Simulation summary

Within HSE06@PBE, α-PbO2-type GeO2 (Pbcn) is found to have a computed band gap of 3.13 eV. In the lab, GeO2 (amorphous) shows an optical gap of 5.63 eV.
Within MEAM (force field), tetrataenite (FeNi) is found to have a volume of 11.5 Å³/atom. When FeNi (P4/mmm) is measured, the volume is 11.49 Å³/atom (diffraction).